{"compound": "InAl₂P₃", "space_group": "Cc", "method": "AMSET (on r2SCAN's bands)", "μ_n (photodiode) [cm² V⁻¹ s⁻¹]": 335.7, "μ_h (photodiode) [cm² V⁻¹ s⁻¹]": 101.3}
{"compound": "Ba3HfNb4O15", "space_group": "P4bm", "method": "r2SCANh", "remark": "without LO-TO splitting", "highest Γ-point phonon frequency [cm^-1]": 896}
{"compound": "In₆Se₇", "space_group": "P2₁/m", "method": "r2SCAN+rVV10", "phonon MFP at 50% of cumulative κ_L at 300 K from the Boltzmann transport equation with r2SCAN [nm]": 4.2, "r2SCAN BTE 4ph share of heat-carrying phonon scattering at T = 300 K [%]": 15.3}
{"compound": "Sc₄CO", "space_group": "Imma", "method": "r2SCAN", "net magnetization [μ_B/atom]": 0.00}
{"compound": "kesterite-type Ag₂ZnGeS₄", "method": "r2SCAN", "remark": "without LO-TO splitting", "highest Γ-point phonon frequency [cm^-1]": 372}
{"compound": "CrNbO₅", "space_group": "P4/n", "method": "r2SCAN+U+rVV10", "shear modulus [GPa]": 49, "Young's modulus [GPa]": 110}
{"compound": "Ba5In4Te4S7", "space_group": "Imm2", "method": "r2SCAN+rVV10", "net magnetization [μ_B/atom]": 0.00}
{"compound": "A15 V₃Co", "method": "r2SCAN+rVV10, with independent particles", "film k at 365 nm": 3.22, "film n at 365 nm": 2.55}
{"compound": "murdochite-type Ni₆MnO₈", "method": "r2SCAN+U, Reuss's bound at 300 K", "Reuss bound on the bulk modulus at T = 300 K calculated with r²SCAN+U [GPa]": 176.6}
{"compound": "(111)-oriented Nb₄NiGe surface", "space_group": "P4/mcc", "system": "NSP calculation", "method": "r2SCAN", "WF [eV]": 3.95}
{"compound": "ScSnH", "space_group": "P6̄m2", "method": "r2SCAN", "B_0 [GPa]": 79}
{"compound": "rhombohedral BiFeO3", "space_group": "R3c", "method": "r2SCAN, with HSE06's ε∞", "highest Γ-point phonon frequency including LO–TO splitting [cm^-1]": 630}
{"compound": "wolframite-type manganese molybdate", "method": "r2SCAN+U+rVV10", "remark": "without LO-TO splitting", "highest Γ-point phonon frequency [cm^-1]": 829, "experimental value": "MnMoO4 (C2/m): highest zone-centre phonon 944 cm⁻¹ (powder, Raman spectroscopy)"}
{"compound": "CaMg₄Au₂", "space_group": "P4₂/mnm", "method": "r2SCAN", "median-to-maximum ratio of the plasma frequencies along the three principal axes": 0.78, "solar absorptance α_s (flat surface) [%]": 23, "visible light transmission (VLT) at 10 nm film thickness [%]": 28, "localized surface plasmon resonance quality factor −ε_1/ε_2 at 633 nm": 1.33, "R(633 nm) [%]": 78, "reflectance difference between polarizations at 633 nm [points]": 8}
{"compound": "Cs2InH5", "space_group": "P4/mmm", "method": "r2SCAN+rVV10", "formation enthalpy [eV/atom]": -0.19}
{"compound": "Mn5Ge3", "space_group": "P63/mcm", "method": "Meep, on r2SCAN+rVV10", "dense-line contrast of the mask [%]": 96.0, "two-pitch best-focus delta of the mask [nm]": 5.9}
{"compound": "L21 GdAg₂In", "method": "Meep, on r2SCAN", "extinction ratio of the wire grid at 193 nm [dB]": 11.2, "WGP transmittance at 193 nm [%]": 25}
{"compound": "monoclinic hafnia", "method": "HSE06", "calculated direct gap E_g^dir [eV]": 5.77, "calculated E_g (with SOC) [eV]": 5.69, "experimental value": "smallest direct gap 5.61 eV (monoclinic, powder, 300 K, diffuse reflectance), band gap 5.7 eV (monoclinic)"}
{"compound": "D88 Zr₅Si₃", "method": "phonons alone in r2SCAN, at 300 K", "electronic mean free path ℓ at T = 300 K from r²SCAN, with any spin–orbit coupling correction included [nm]": 7.0, "resistivity due to electron-phonon scattering at 300 K [μΩ·cm]": 38.58}
{"compound": "Sc₃SeS₂", "space_group": "Immm", "method": "r2SCAN", "reflectance difference between polarizations at 633 nm [points]": 3, "average interband ε_2 from 800 to 2500 nm": 19.9, "⟨σ_abs⟩/V over the 700–1350 nm band for a small sphere in H₂O [μm² per μm³]": 5.6, "⟨σ_abs⟩/V over the 400–700 nm band for a small sphere in H₂O [μm² per μm³]": 48.8}
{"compound": "Hf₂Ta₂C₃", "space_group": "R3̄m", "system": "spin-orbit: if heavy", "method": "the Boltzmann equation for a metal (r2SCAN, scaled by Ziman's formula, with PBEsol's spin-orbit correction)", "phonon-limited resistivity at 77 K from the Ziman formula (r2SCAN, including any spin-orbit correction) [μΩ·cm]": 2.27}
{"compound": "Hf₂CS MAX phase", "space_group": "P6₃/mmc", "method": "r2SCAN", "shear modulus [GPa]": 130, "Young's modulus [GPa]": 316}
{"compound": "CsCoO₂", "space_group": "P2₁/c", "method": "r2SCAN+U+rVV10", "mass density [g/cm^3]": 4.94, "energy relative to competing phases [meV/atom]": -10}
{"compound": "Sc₃Co₂ZnIn₃", "space_group": "P6̄2m", "method": "r2SCAN", "net magnetization [μ_B/atom]": 0.00}